Calculated properties

We ran HSE06@PBE on the (110) surface plane of rutile stannic oxide in P4_2/mnm (slab thickness = 6.7 Å) and found that its calculated direct band gap is 2.654 eV. In the lab, bulk SnO2 (rutile, P42/mnm) shows a band gap of 3.8 eV (powder, UV-vis-NIR diffuse reflectance).
We ran PET-OMat-S (machine-learned potential) on the (11-20) surface of Si4C in R3m (5.2 Å film) and found that its surface energy is 0.97 J/m2.
We ran PBEsol on the (100) surface plane of InAl6 in C2/m (slab thickness = 14.2 Å) and found that its workfunction is 4.03 eV.
When a neutral Ge interstitial in Ge3N4 in I-43d (28-atom cell, N-rich) is calculated with PBE, the E_f is 7.27 eV.
We ran LDA on a 2D sheet of HfSn2SSe5 in Cm (2 monolayers) and found that its ionization potential (IP) is 6.05 eV.
When the (110) surface plane of rock-salt titanium mononitride in Fm-3m (slab thickness = 8.9 Å) is calculated with PBE, the workfunction is 3.06 eV. Measurements on TiN (Fm-3m) find a work function of 4.5 eV (approximate value).
We ran PBEsol on the (010) surface plane of ordered In0.25Al0.75As in Cm (slab thickness = 8.2 Å) and found that its surface energy is 0.64 J/m2.
When wurtzite cadmium(II) sulfide in P6_3mc is calculated with PBE+D3 (remark: doubtful: it includes the strain energy of another functional's geometry), the ΔHf is -0.72 eV per atom. As measured, it has a formation enthalpy of -161.9 kJ/mol (greenockite, 298.15 K).
When a (110) surface slab of ThSiO4 (thorium orthosilicate) (thickness ≈ 13 Å, Se substituted for the outermost O) is calculated with LDA, the EA is 4.16 eV.
When a 2D sheet of ordered GeS0.5Se0.5 in Pmc2_1 (3 monolayers) is calculated with r2SCAN, the calculated direct band gap is 1.352 eV. In experiments on bulk GeS0.5Se0.5 (alloy, Pnma), the smallest direct gap is 1.38 eV (polarised absorption and photoreflectance).
When the (010) surface plane of ZrP2 (zirconium diphosphide) in Pnma (slab thickness = 7.0 Å) is calculated with PBE (remark: doubtful), the density of states N(E) averaged over approximately EF ± 0.2 eV is 0.275 states/eV per atom.
We ran r2SCAN on vanadium aluminium carbide MAX phase in P6_3/mmc and found that its cell length a is 2.886 Å and its c-axis length is 13.12 Å. In the lab, it shows a = 2.916, c = 13.13 Å.
We ran PBEsol on neutral Be on the Zn site in BeZnSe2 in R3m (28 atoms per supercell) and found that its calculated largest energy gap near the Fermi level is 2.352 eV and its calculated HOMO-LUMO energy gap ΔEHL is 2.352 eV.
When Ru substituting for Ir in Cr3Ir in Pm-3n (25% Ru) is calculated with PBEsol, the density of states N(E) averaged over approximately EF ± 0.4 eV is 1.349 states/eV per atom.
When ordered BaI0.25Cl1.75 in Pm is calculated with LDA, the V/N is 28.2 A^3/atom.
When a (110) surface slab of NiZn (thickness ≈ 8 Å, Fe substituted for the outermost Zn) is calculated with PBEsol, the calculated band-gap energy is 0.00 eV.